C9H11O3N (P1): theory against experiment

Volume: calculated: LDA 8.22 Å³/atom; r2SCAN+rVV10 8.638 Å³/atom; HSE06+D3(BJ) 9.155 Å³/atom; rVV10 8.967 Å³/atom; r2SCAN+D3(BJ) 8.949 Å³/atom; optPBE-vdW 9.262 Å³/atom; PET-MAD-S 1.6+D3(BJ) (machine-learned potential) 9.019 Å³/atom; HSE06+D3 9.048 Å³/atom; optB88-vdW 8.823 Å³/atom | expt.: 9.32 Å³/atom (173 K, diffraction)